Simulation summary

We ran DFT (PBE) on Ba1 O6 Pb1 Ti2 (Pmm2) and found that its unit-cell parameter a is 3.908 angstrom, its cell parameter along the b axis is 7.807 angstrom, its unit-cell edge length c is 4.545 angstrom, its D_calc is 6.421 g/cm³, its avg. NN distance rNN is 2.026 angstrom and its mean Ba–neighbor distance (8 nearest neighbors) is 2.779 angstrom. When Si1 Sn1 (R-3m) is calculated with DFT (LDA), the unit-cell parameter a is 4.212 angstrom, the unit-cell edge length c is 20.55 angstrom, the D_calc is 4.633 g/cm³, the avg. NN distance rNN is 2.456 angstrom and the d_min (non-H atoms only) is 2.333 angstrom. When Mo1 O6 W1 (P4mm) is calculated with DFT (PBEsol), the unit-cell parameter a is 5.304 angstrom, the unit-cell edge length c is 3.963 angstrom, the D_calc is 5.596 g/cm³, the avg. NN distance rNN is 1.817 angstrom and the mean W–neighbor distance (5 nearest neighbors) is 1.874 angstrom. When orthorhombic CsPbBr3 (Pnma) is calculated with DFT (PBEsol), the unit-cell parameter a is 9.685 angstrom, the cell parameter along the b axis is 4.546 angstrom, the unit-cell edge length c is 16.66 angstrom, the D_calc is 5.252 g/cm³, the avg. NN distance rNN is 3.088 angstrom and the minimum nearest-neighbour distance is 2.863 angstrom. When it is measured, a = 5.874 Å (perovskite, on the paper's own axes) and the density is 4.86 g/cm³ (orthorhombic). We ran DFT (PBEsol) on As-site Si (Si(As)) in Al2 As1 In2 N3 (Pm) (site fraction 1/4) and found that its unit-cell parameter a is 5.670 angstrom, its cell parameter along the b axis is 3.393 angstrom, its unit-cell edge length c is 6.348 angstrom, its avg. dopant–NN distance (4 neighbors) is 2.463 angstrom and its relative change in mean atomic volume is -0.517 %. We ran DFT (r2SCAN) on Al3 As1 Bi1 Sb1 (P3m1) and found that its unit-cell parameter a is 4.294 angstrom and its unit-cell edge length c is 10.53 angstrom. When chalcopyrite CdSiAs2 is calculated with DFT (r2SCAN), the unit-cell parameter a is 5.924 angstrom and the unit-cell edge length c is 10.93 angstrom. As measured, it has a = 5.88, c = 10.88 Å. We ran DFT (LDA) on delafossite PdCoO2 (R-3m) and found that its unit-cell parameter a is 2.785 angstrom, its unit-cell edge length c is 17.52 angstrom, its D_calc is 8.354 g/cm³, its avg. NN distance rNN is 1.893 angstrom and its minimum nearest-neighbour distance is 1.866 angstrom. In experiments on PdCoO2 (R-3m), a = 2.83, c = 17.743 Å (delafossite). We ran DFT (PBEsol) on Pt substituting for Co in AlCo (P-6m2) (1 in 18) and found that its unit-cell parameter a is 2.720 angstrom, its unit-cell edge length c is 3.759 angstrom, its avg. dopant–NN distance (12 neighbors) is 2.639 angstrom and its relative change in mean atomic volume is 1.362 %. When sulvanite Cu3NbS4 is calculated with DFT (PBEsol), the unit-cell parameter a is 5.425 angstrom. In the lab, it shows a = 5.5 Å (294 K, diffraction). When C2 Ge1 Si3 (P2_1) is calculated with DFT (PBEsol), the unit-cell parameter a is 3.205 angstrom, the cell parameter along the b axis is 5.544 angstrom, the unit-cell edge length c is 8.971 angstrom, the D_calc is 3.830 g/cm³, the avg. NN distance rNN is 1.983 angstrom and the lattice parameter β (conventional cell) is 100.2 °. When a sheet of C is calculated with DFT (PBE), the unit-cell parameter a is 2.468 angstrom and the thickness d from the bottommost to the topmost atom is 0.000 angstrom. When wolframite-type InTaO4 is calculated with DFT (r2SCAN), the unit-cell parameter a is 4.842 angstrom, the cell parameter along the b axis is 5.799 angstrom, the unit-cell edge length c is 5.168 angstrom, the D_calc is 8.234 g/cm³, the avg. NN distance rNN is 1.962 angstrom and the lattice parameter β (conventional cell) is 91.32 °. When it is measured, a = 4.829, b = 5.779, c = 5.159 Å (powder XRD, on the paper's own axes). When Ga-site Pb (Pb(Ga)) in Al2 As3 Ga2 P1 (P-4m2) (+0.5% biaxial strain in the (001) plane (indexed on the ordered cell), 1 in 8) is calculated with DFT (PBEsol), the unit-cell parameter a is 3.994 angstrom, the unit-cell edge length c is 11.33 angstrom, the avg. dopant–NN distance (4 neighbors) is 2.725 angstrom and the relative change in mean atomic volume is 1.704 %. When Al3 Ga2 In2 Sb7 (Cm) is calculated with DFT (r2SCAN), the unit-cell parameter a is 7.684 angstrom, the cell parameter along the b axis is 4.437 angstrom and the unit-cell edge length c is 25.53 angstrom. When a 2D sheet of Br1 Hf1 N1 is calculated with DFT (PBEsol), the unit-cell parameter a is 3.584 angstrom and the thickness d from the bottommost to the topmost atom is 6.485 angstrom. When ilmenite NaNbO3 is calculated with DFT (PBE), the unit-cell parameter a is 5.382 angstrom, the unit-cell edge length c is 15.86 angstrom, the D_calc is 4.103 g/cm³, the avg. NN distance rNN is 1.997 angstrom and the mean Na–neighbor distance (6 nearest neighbors) is 2.445 angstrom. Measurements on it find a = 5.335, c = 15.611 Å (diffraction). Measurements on NaNbO3 (lueshite, Pbcm) find a density of 4.44 g/cm³. When Si1 Ti1 (Cmmm) is calculated with DFT (r2SCAN), the unit-cell parameter a is 3.636 angstrom, the cell parameter along the b axis is 4.179 angstrom, the unit-cell edge length c is 3.798 angstrom, the D_calc is 4.370 g/cm³, the avg. NN distance rNN is 2.629 angstrom and the minimum nearest-neighbour distance is 2.629 angstrom. Experiment gives Si1 Ti1 (FeB type, Pnma) a density of 4.34 g/cm³. When Al5 In1 P6 (P1) is calculated with DFT (PBE), the unit-cell parameter a is 3.934 angstrom, the cell parameter along the b axis is 6.463 angstrom and the unit-cell edge length c is 10.42 angstrom. We ran DFT (PBE) on a 2D sheet of Mo1 S4 W1 and found that its unit-cell parameter a is 3.186 angstrom, its avg. NN distance rNN is 2.414 angstrom, its thickness d from the bottommost to the topmost atom is 3.135 angstrom, its mean W–neighbor distance (6 nearest neighbors) is 2.416 angstrom and its mean Mo–neighbor distance (6 nearest neighbors) is 2.417 angstrom. When Ga-site Hg (Hg(Ga)) (site 2 of 4) in Ga4 S3 Se1 (P1) (site fraction 1/16) is calculated with PBE+D3(BJ), the unit-cell parameter a is 3.688 angstrom, the cell parameter along the b axis is 6.395 angstrom, the unit-cell edge length c is 7.967 angstrom, the avg. dopant–NN distance (4 neighbors) is 2.615 angstrom and the relative change in mean atomic volume is 0.216 %. When S4 Ta1 W1 (P-6m2) is calculated with PBE+D3(BJ), the unit-cell parameter a is 3.227 angstrom and the unit-cell edge length c is 12.04 angstrom. When Cd1 Na2 S4 Sn1 (I-42m) is calculated with DFT (PBEsol), the unit-cell parameter a is 7.272 angstrom, the unit-cell edge length c is 6.580 angstrom, the D_calc is 3.869 g/cm³, the avg. NN distance rNN is 2.597 angstrom and the minimum nearest-neighbour distance is 2.413 angstrom. When C substituting for N (site 2 of 4) in YSc7N8 (P2/m) (1 in 16) is calculated with DFT (PBEsol), the unit-cell parameter a is 5.557 angstrom, the cell parameter along the b axis is 3.205 angstrom, the unit-cell edge length c is 10.64 angstrom, the avg. dopant–NN distance (6 neighbors) is 2.270 angstrom and the relative change in mean atomic volume is 0.778 %. When Al1 In2 Sb3 (I-4m2) is calculated with DFT (r2SCAN), the unit-cell parameter a is 4.538 angstrom and the unit-cell edge length c is 19.32 angstrom. We ran DFT (PBE) on N-site O (O(N)) (site 2 of 2) in beta-Si3N4 (site fraction 1/24) and found that its unit-cell parameter a is 7.629 angstrom, its unit-cell edge length c is 2.964 angstrom, its avg. dopant–NN distance (3 neighbors) is 1.817 angstrom and its relative change in mean atomic volume is 0.483 %. When Cr-site Fe (Fe(Cr)) in Al5 Cr1 (P6_322) (site fraction 1/6) is calculated with DFT (PBE), the unit-cell parameter a is 4.824 angstrom, the unit-cell edge length c is 8.749 angstrom, the avg. dopant–NN distance (12 neighbors) is 2.744 angstrom and the relative change in mean atomic volume is -0.304 %. We ran DFT (PBEsol) on Al9 Nb3 Ti4 (P4/mmm) and found that its unit-cell parameter a is 5.599 angstrom and its unit-cell edge length c is 8.138 angstrom. In the lab, Al9 Nb3 Ti4 (P4/mmm) shows a = 5.607, c = 8.27 Å (X-ray diffraction). We ran DFT (r2SCAN) on In-site Ge (Ge(In)) (site 1 of 2) in As2 Ga1 In1 (P3m1) (site fraction 1/8) and found that its unit-cell parameter a is 4.148 angstrom, its unit-cell edge length c is 13.65 angstrom, its avg. dopant–NN distance (4 neighbors) is 2.502 angstrom and its relative change in mean atomic volume is -0.662 %. We ran DFT (PBE) on Zn-site In (In(Zn)) in Ge1 Sb2 Zn1 (P-4m2) (site fraction 1/8) and found that its unit-cell parameter a is 4.376 angstrom, its unit-cell edge length c is 5.467 angstrom, its avg. dopant–NN distance (8 neighbors) is 3.086 angstrom and its relative change in mean atomic volume is 1.294 %. We ran DFT (PBEsol) on Al substituting for Ge in Ge (P-3m1) (1 in 36) and found that its unit-cell parameter a is 4.005 angstrom, its unit-cell edge length c is 6.603 angstrom, its avg. dopant–NN distance (4 neighbors) is 2.458 angstrom and its relative change in mean atomic volume is -0.602 %. When Ga-site Sn (Sn(Ga)) in Ga1 In1 O3 (R-3) (site fraction 1/8) is calculated with DFT (PBE), the unit-cell parameter a is 5.352 angstrom, the unit-cell edge length c is 14.44 angstrom, the avg. dopant–NN distance (6 neighbors) is 2.109 angstrom and the relative change in mean atomic volume is 2.684 %.